Calculated properties

Sc4CAs2 in I4/mmm
functional: OFR2
volume: 18.4 Å³/atom

MnCo5Tl6 in Cmmm, under biaxial strain of +2% in the (001) plane
functional: MACE-MPA-0 (machine-learned potential)
volume: 17.5 Å³/atom

AsSeBr in P63mc
functional: r2SCAN+D3(BJ)
volume: 25.7 Å³/atom

C34H20F4O2 in P-1
functional: rVV10
volume: 9.8 Å³/atom
expt.: volume = 10.09 Å³/atom (93 K, diffraction)

Ba2PbTiO6 in Fm-3m, +3% biaxial strain in the (001) plane
functional: vdW-DF-C09
volume: 14.9 Å³/atom

PtPd3 in Cmmm
functional: DFT (PBEsol)
volume: 14.6 Å³/atom

TaMo2N3 in R32
functional: SCAN
volume: 10.3 Å³/atom

AgSbS2 in P4mm
functional: GAM
volume: 24.6 Å³/atom
expt.: AgSbS2 (C2/c): volume = 23.17 Å³/atom (diffraction)

Ti3AlN in Pm-3m, +2.4% uniaxial strain along [001]
functional: MACE-MPA-0 (machine-learned potential)
volume: 14.2 Å³/atom

ordered NbS0.5Se0.5Te in P3m1, under biaxial strain of +1% in the (0001) plane
functional: rVV10
volume: 25.3 Å³/atom

Xe in Im-3m
functional: SevenNet-0+D3(BJ) (machine-learned potential)
volume: 64.4 Å³/atom

Ti2MoPt in P4/mmm
functional: HSE06 hybrid DFT
volume: 15.5 Å³/atom

In5GaNAs5 in Cm, external pressure of 4 GPa
functional: PET-OMat-S (machine-learned potential)
volume: 24.4 Å³/atom

NbPd2 in Immm, uniaxial [100] strain of +2%
functional: HSE06 hybrid DFT
volume: 15.5 Å³/atom

CSe2 in R-3c, at 1 GPa
functional: HSE06+D3
volume: 28.5 Å³/atom

Tl2NbBr2I4 in I4/mmm
functional: SevenNet-0 (machine-learned potential)
remark: doubtful: it relaxed to a cell whose proportions differ from the given one's by over 8%
volume: 39.7 Å³/atom

YMo4Cu3O12 in Im-3
functional: DFT (PBEsol)
volume: 10.5 Å³/atom

ε-TaN in P-62m, uniaxial [1-100] strain of +1%
functional: DFT (PBEsol)
volume: 11.3 Å³/atom
expt.: unstrained TaN (P-62m): volume = 11.34 Å³/atom (diffraction)

Sc2Fe3Ir in R-3m, parallel (FM) spin order
functional: DFT (PBEsol)
volume: 14.2 Å³/atom

Ca2Ir4LiSi3 in P-4m2
functional: SevenNet-l3i5 (machine-learned potential)
volume: 17.0 Å³/atom

MnRhIr6 in Fmmm
functional: MACE-MPA-0 (machine-learned potential)
volume: 14.2 Å³/atom

VTaSiC3 in P3m1, uniaxial [1-100] strain of -1%
functional: r2SCAN meta-GGA
volume: 11.9 Å³/atom

Pd2Pt6In in Imm2, under biaxial strain of +0.75% in the (100) plane
functional: r2SCAN meta-GGA
volume: 15.6 Å³/atom

ZrCuAl in Imma, uniaxial [010] strain of -3%
functional: DFT (PBEsol)
volume: 15.6 Å³/atom